First-principles data

Task: estimate the PET-OMAD-S (machine-learned potential) result for tetragonal lithium tetrabromopalladate(II) (space group #123).
Answer: cell volume per atom 24.8 Å3/atom

Q: What does MACE-MPA-0 (machine-learned potential) give for orthorhombic aluminum tantalate (space group #36) (10 GPa)?
A: The cell volume per atom is 11.4 Å3/atom.
As measured, AlTaO4 (C2/m) at ambient pressure has a volume of 11.73 Å³/atom (diffraction).

Q: What does DFT (r2SCAN) give for tetragonal hafnium zirconium oxide (Hf2ZrO6) (space group #139) (12 GPa)?
A: The cell volume per atom is 10.3 Å3/atom.

Q: What does DFT (PBEsol) give for trigonal manganese nickel phosphide (MnNiP2) (space group #164)?
A: The cell volume per atom is 12.2 Å3/atom.

Task: estimate the DFT (PBEsol) result for K3Ag3Bi2 (space group P-6m2).
Answer: cell volume per atom 30.4 Å3/atom

Q: What does PBE+D3(BJ) give for 1T-platinum ditelluride (-1% equibiaxial strain in (10-10))?
A: The cell volume per atom is 23.9 Å3/atom.
Experimentally, unstrained PtTe2 (P-3m1) has a volume of 24.43 Å³/atom (diffraction).

Q: What does MACE-MPA-0 (machine-learned potential) give for hcp Sc (space group P63/mmc) (at 6 GPa)?
A: The cell volume per atom is 21.8 Å3/atom.
Experimentally, Sc (P63/mmc) at ambient pressure has a volume of 25.00 Å³/atom (diffraction).

Task: estimate the optB88-vdW result for WSTe (space group R3m) (+1% biaxial strain in the (0001) plane).
Answer: cell volume per atom 22.6 Å3/atom